We ran PBEsol on Rh$_{2}$Cr [No. 139] and found that its volume is 12.8 Å³/atom.
When AgK$_{2}$Cs$_{3}$Sb$_{2}$ [No. 12] is calculated with HSE06, the volume is 42.6 Å³/atom.
When InNa$_{4}$Br$_{5}$ [No. 87] is calculated with SevenNet-l3i5 (machine-learned potential), the volume is 30.0 Å³/atom.
When Al$_{12}$NbTi$_{3}$ [No. 229] is calculated with OFR2, the volume is 15.4 Å³/atom.
We ran HSE12+SOC on MoNb$_{4}$Ta$_{3}$ [No. 229] and found that its volume is 17.6 Å³/atom.
We ran PBEsol on AlP (aluminum phosphide) [No. 136] and found that its volume is 21.4 Å³/atom.
When AuPdSrAsSb [No. 129] is calculated with HSEsol, the volume is 22.1 Å³/atom.
When Mo$_{3}$BaTe$_{3}$ [No. 176] is calculated with r2SCAN-L, the volume is 26.5 Å³/atom.
We ran PBEsol on Zn$_{4}$AgAu$_{2}$ [No. 166] and found that its volume is 16.3 Å³/atom.
We ran optB88-vdW on PbSb$_{2}$O$_{6}$ (lead metaantimonate) [No. 162] and found that its volume is 15.4 Å³/atom. When PbSb2O6 (P-31m) is measured, the volume is 14.49 Å³/atom (diffraction).
We ran rMS-RPBEl on Tl2CdGeSe4 [I-42m] and found that its volume is 29.4 Å³/atom.
We ran PBEsol on Zr5NbFe3Zn3 [Cmm2] and found that its volume is 16.3 Å³/atom.
When Sn$_{6}$Si$_{3}$Ge [No. 44] is calculated with PET-OMAD-S (machine-learned potential), the volume is 28.5 Å³/atom.
We ran HSE03 on LaGe (lanthanum monogermanide) [No. 11] and found that its volume is 27.0 Å³/atom. Measurements on LaGe (Cmcm) find a volume of 26.46 Å³/atom (diffraction).
When Nb$_{4}$Ta$_{3}$ [No. 139] is calculated with PBEsol, the volume is 17.6 Å³/atom.
We ran PBEsol on Ni$_{8}$N [No. 225] and found that its volume is 10.0 Å³/atom.
When Rh$_{6}$NbTa [No. 123] is calculated with MS1, the volume is 14.3 Å³/atom.
We ran PBEsol on NbTaTi$_{2}$O$_{8}$ [No. 71] (remark: doubtful) and found that its volume is 11.0 Å³/atom.
We ran PET-OMAD-S (machine-learned potential) on Al$_{4}$Ga$_{2}$CdLa [No. 123] and found that its volume is 20.2 Å³/atom.
When BeMnTe$_{2}$ [No. 8] is calculated with MACE-MPA-0 (machine-learned potential) (remark: not the ground state), the volume is 27.6 Å³/atom.
We ran PET-OMat-S (machine-learned potential) on Ga$_{4}$Li$_{4}$S$_{4}$TeSe$_{3}$ [No. 1] and found that its volume is 22.9 Å³/atom.
We ran rev-vdW-DF2 on PtGeTe [No. 29] and found that its volume is 21.7 Å³/atom.
When PtPdRuO$_{6}$ [No. 149] is calculated with optB88-vdW, the volume is 11.7 Å³/atom.
When Bi$_{2}$Zn$_{2}$Ba [No. 139] is calculated with PET-OMat-S (machine-learned potential), the volume is 29.3 Å³/atom.